First-principles data

Within DFT-HSE06, the tetragonal Ta$_{5}$Mn$_{4}$Rh (1 0 1) surface (space group P4/mmm, no. 123) (11.8 Å slab) is found to have a near-Fermi-level density of states (DOS, window half-width ≈ 0.2 eV) of 0.349 states/eV per atom, a spin polarization ratio near the Fermi energy of 6.55 % and a maximum atom-resolved spin moment of 4.326 μ_B.

Within optB88-vdW, $\mathrm{Bi_{Re}}$ in a sheet of ReOF$_{2}$ (1 out of 8) is found to have an electron affinity χ of 6.83 eV.

The (10-10) surface of HfNiGe (space group P63mc) (14.0 Å film) was studied in BEEF-vdW, where its near-Fermi-level density of states (DOS, window half-width ≈ 0.2 eV) equals 0.482 states/eV per atom.

Within DFT-HSE06, a neutral Ni-on-Al antisite in LaNi2Al3 (space group P6/mmm) (36-atom cell) is found to have a near-Fermi-level density of states (DOS, window half-width ≈ 0.4 eV) of 0.509 states/eV per atom.

A sheet of tetragonal TiBi (space group P4/nmm, no. 129) (1L nanosheet) was studied in r2SCAN+D3(BJ), where its ΔE$_{f}$ equals -0.12 eV/atom.

Within DFT-r2SCAN, the (10-10) surface of Pb6Se5Te (space group P-3m1) (3.8 Å film) is found to have a mean nearest-neighbour distance of 2.769 Å, a geometric slab thickness excluding atomic radii of 3.777 Å and a minimum interatomic distance of 2.657 Å.

Y4Ge2N (space group I4/mmm) was studied in DFT-HSE06, where its near-Fermi-level density of states (DOS, window half-width ≈ 0.4 eV) equals 0.543 states/eV per atom.

Within DFT-r2SCAN, the trigonal Sc$_{3}$Pt$_{2}$ (10$\bar{1}$0) surface (space group P$\bar{3}$m1, no. 164) (11.8 Å slab) is found to have a surface energy of 1.81 J/m^2.

Within MACE-MPA-0 (machine-learned potential), rhombohedral CoNiCu$_{2}$ (space group R$\bar{3}$m, no. 166) is found to have a ΔE$_{f}$ of 0.07 eV/atom.

Within r2SCAN+rVV10, a neutral S vacancy (site 2 of 2) in KCrS2 (space group R3m) (28-atom cell, from the pure elements) is found to have a defect formation energy of 3.90 eV.

Within DFT-PBEsol, a neutral Si vacancy (site 1 of 4) in SiSn (space group P3m1) (32-atom cell, Sn-rich) is found to have a defect formation energy of 1.50 eV.

Measurements on TiS3 (P21/m) find an optical gap of 1.07 eV (at an unstated temperature, from the photocurrent's spectrum, on interconnected ribbons). $\mathrm{Fe_{Ti}}$ in monoclinic TiS$_{3}$ (space group P2$_{1}$/m, no. 11) (1 out of 8) was studied in DFT (LDA), where its calculated largest gap near E$_{F}$ equals 0.459 eV and its calculated occupied-unoccupied gap equals 0.459 eV.